TaWSe2Te2 (P3m1), -0.5% biaxial strain in the (0001) plane by r²SCAN+rVV10 (remark: without LO-TO splitting) → top optical phonon 275 cm-1
IrGe2 (No. 140) by HISS+SOC (remark: without LO-TO splitting) → top optical phonon 286 cm-1
ScTa2Ru3 (P4/mmm) by PET-OMAD-S (machine-learned potential) (remark: without LO-TO splitting) → top optical phonon 284 cm-1
Nb3TiS8 (No. 12) by r²SCAN+D3(BJ) (remark: without LO-TO splitting) → top optical phonon 403 cm-1
TlGa3Al2N6 (P3m1) by PBEsol (remark: without LO-TO splitting) → top optical phonon 793 cm-1
BiNa2SbSe4 (No. 10) by MACE-MPA-0 (machine-learned potential) (remark: without LO-TO splitting) → top optical phonon 189 cm-1
BaAg2As2 (I4/mmm) by HSE06 (remark: without LO-TO splitting) → top optical phonon 211 cm-1
L10 MnPd (P4/mmm) by optB88-vdW (remark: not the ground state; without LO-TO splitting) → top optical phonon 202 cm-1
Pb2TeBr2 (R-3m), on the lattice of Pb2SeBr2 by rVV10 (remark: without LO-TO splitting) → top optical phonon 143 cm-1
Ga2B3As3Sb2 (No. 44), at a pressure of 16 GPa by PET-MAD-S 1.6 (machine-learned potential) (remark: without LO-TO splitting) → top optical phonon 701 cm-1
TeO2 (Aea2) by PBEsol+D3(BJ) (remark: doubtful: it relaxed to a cell whose proportions differ from the given one's by over 8%; without LO-TO splitting) → top optical phonon 555 cm-1; vs experiment: TeO2 (P41212): highest zone-centre phonon = 786 cm⁻¹ (at 85 K, by Raman scattering, on a single crystal)
Rh2CaMgGe2 (No. 99) by PBEsol (remark: without LO-TO splitting) → top optical phonon 257 cm-1